How well do first-principles methods describe DyMn4Al8 (I4/mmm)?

### Lattice constant a
| source | value | notes |
|---|---|---|
| expt. | 8.854 Å | diffraction |
| GGA-PBE | 8.832 Å | calculated |

### Lattice constant c
| source | value | notes |
|---|---|---|
| expt. | 5.099 Å | diffraction |
| GGA-PBE | 5.028 Å | calculated |